Within DFT (r2SCAN), YZn2Ge (P4/mmm, tetragonal) ((001) plane strained biaxially by +2.4%, remaining dimensions unchanged) (remark: without LO-TO splitting) is found to have a highest-frequency Γ mode without LO–TO splitting of 200 cm-1.
PtSn3S7Se (R3m, rhombohedral) was studied in DFT-PBEsol (remark: doubtful: two programs disagree under PBEsol), where its conduction-band effective mass equals 0.50 mₑ.
AlB2-type VB2 (P6/mmm) was studied in DFT (r2SCAN), where its ρ(300 K) equals 8.0 uOhm cm. In the lab, VB2 (P6/mmm) shows a resistivity of 13 μΩ cm.
MgAl2ZrO6 (P-3m1, trigonal) was studied in DFT-PBEsol, where its compression modulus equals 182 GPa.
AlB2-type ZrB2 (P6/mmm) (+4.5% shear strain between [0001] and [1-100]) was studied in HISS, where its minimum optical phonon frequency ω_min at the Γ point (imaginary modes negative) equals 441.5 cm-1.
MgAg2SiTe4 (I-42m, tetragonal) (-1% isotropic strain within the (100) plane) was studied in DFT-PBEsol, where its calculated VBM–CBM gap equals 0.54 eV.
HfW3Se7Te (P3m1, trigonal) was studied in HSE06+D3(BJ), where its ΔE_f equals -0.68 eV atom⁻¹.
Within DFT-PBEsol, HgCd2S2Se (Imm2, orthorhombic) is found to have a compression modulus of 58 GPa.
Within hybrid DFT (HSE06), Mg2TiAl (F222, orthorhombic) is found to have a N(E) within ~0.4 eV of E_F of 0.432 states/eV per atom, a spin polarization near the Fermi level of -13.75 %, a maximum phonon frequency at Γ (simulation cell) of 297.1 cm-1, a max. atomic spin moment m_s of 2.002 Bohr magnetons and an E_mix (ref. Ti3Al and Mg3Al, both I4/mmm) of 84.80 meV atom⁻¹.
Within DFT-PBEsol, Sc2Ag3 (I4/mmm) is found to have a ΔE_f of -0.31 eV atom⁻¹.
InAl2B2N5 (Imm2) (-1.5% uniaxial strain along [001]) was studied in MACE-MPA-0+D3(BJ) (machine-learned potential), where its strain energy equals 1.826 meV atom⁻¹ and its tension-positive uniaxial stress equals -4.143 GPa.
In3GaN4 (R-3m, rhombohedral) was studied in DFT-PBEsol, where its cell volume per atom equals 11.8 Å³ per atom.
Ca2CoNiIn4 (Amm2, orthorhombic) was studied in DFT (r2SCAN) (remark: doubtful: a missing or small moment may come from starting with too little spin, or none), where its ΔE_f equals -0.31 eV atom⁻¹.
Within WC, LaGa3Al2 (P-3m1) is found to have a cell volume per atom of 19.8 Å³ per atom.
Within r2SCAN+SOC, TaSiP (P4/nmm, tetragonal) (fixed TaSiAs cell) is found to have a N(E) within ~0.2 eV of E_F of 0.241 states/eV per atom.
NaBC (P63/mmc, hexagonal) (+3% isotropic strain within the (0001) plane) was studied in PET-OMat-S (machine-learned potential), where its strain energy equals 27.30 meV atom⁻¹ and its mean in-plane stress (negative in compression) equals 14.27 GPa.
Within DFT (LDA), Sr4GeSe5 (I4, tetragonal) is found to have a ΔE_f of -1.70 eV atom⁻¹.
In2Al4P3As3 (P3m1, trigonal) was studied in PET-OMAD-S (machine-learned potential), where its compression modulus equals 69 GPa.
Within DFT-PBEsol, SnGeSi6 (Pmm2, orthorhombic) (under +3% shear between [010] and [001]) (remark: without LO-TO splitting) is found to have a highest-frequency Γ mode without LO–TO splitting of 480 cm-1.
Within DFT (r2SCAN), Zr2TiAuN (P4/mmm, tetragonal) is found to have a cell volume per atom of 16.4 Å³ per atom.
Ca2PdGe (Amm2, orthorhombic) was studied in DFT-PBEsol (remark: without LO-TO splitting), where its highest-frequency Γ mode without LO–TO splitting equals 229 cm-1.
Within DFT-PBEsol, MgPb2Sn2Te5 (Imm2) is found to have a G_H of 26.35 GPa, an E_VRH of 66.40 GPa, a Poisson's ratio (Hill) of 0.260, an isotropic aggregate V_P of 3.404 km s⁻¹ and a transverse acoustic velocity v_T in polycrystalline form of 1.938 km s⁻¹.
Within SevenNet-0 (machine-learned potential), SnPbGe3Si3 (Pm, monoclinic) (+0.8% isotropic strain within the (001) plane) is found to have a strain energy of 0.695 meV atom⁻¹ and a mean in-plane stress (negative in compression) of 0.533 GPa.
Within DFT (r2SCAN), calcium molybdate (CaMoO4) (P2/c, monoclinic) is found to have a calculated VBM–CBM gap of 3.32 eV. Measurements on CaMoO4 (tetragonal scheelite, I41/a) find a band gap of 3.79 eV (powder, UV-vis diffuse reflectance).
NaKO (R3m) was studied in MACE-MPA-0 (machine-learned potential), where its ΔE_f equals -1.16 eV atom⁻¹.
Within HSE06+D3(BJ), Hf2TiS5Se (Cm, monoclinic) ([100] axis strained uniaxially by +4.5%) is found to have a calculated VBM–CBM gap of 1.06 eV.
K4ZnSb2 (R-3m, rhombohedral) (-1% isotropic strain within the (10-10) plane) was studied in hybrid DFT (HSE06), where its calculated direct gap E_g,dir equals 1.520 eV, its strain energy equals 0.841 meV atom⁻¹ and its mean in-plane stress (negative in compression) equals -0.318 GPa.
GaAlB2N4 (R3m, rhombohedral) was studied in DFT (r2SCAN), where its unit-cell edge length a equals 2.867 Å, its c equals 28.30 Å, its crystal density equals 4.310 g/cm³, its mean NN distance equals 1.663 Å, its shortest B nearest-neighbour distance equals 1.513 Å and its longest B bond length in the first coordination shell equals 1.523 Å.
In3Al3PAs5 (P3m1, trigonal) was studied in DFT (r2SCAN) (remark: without LO-TO splitting), where its highest-frequency Γ mode without LO–TO splitting equals 431 cm-1.
Within hybrid DFT (HSE06), In3AlP2As2 (P3m1, trigonal) ([1-100] axis strained uniaxially by -4.5%) is found to have a calculated direct gap E_g,dir of 0.909 eV, a strain energy of 15.25 meV atom⁻¹ and a tension-positive uniaxial stress of -4.136 GPa.
Within SCAN+rVV10, Na2AsF5 (I4mm) is found to have a direction-averaged hole mass m_h (harmonic mean) of 2.683 mₑ.
Within DFT (r2SCAN), Ag2CuSi (P4/mmm) is found to have a N(E) within ~0.2 eV of E_F of 0.305 states/eV per atom, an average v_F of 9.718 10⁵ m/s, an orientationally averaged unscreened plasma frequency of 7.876 eV, a Drude plasma frequency for light polarized in the basal plane of 8.195 eV, a c-axis unscreened plasma energy of 7.196 eV and a product of resistivity and electron mean free path, averaged over directions of 8.995 10⁻¹⁶ Ω m².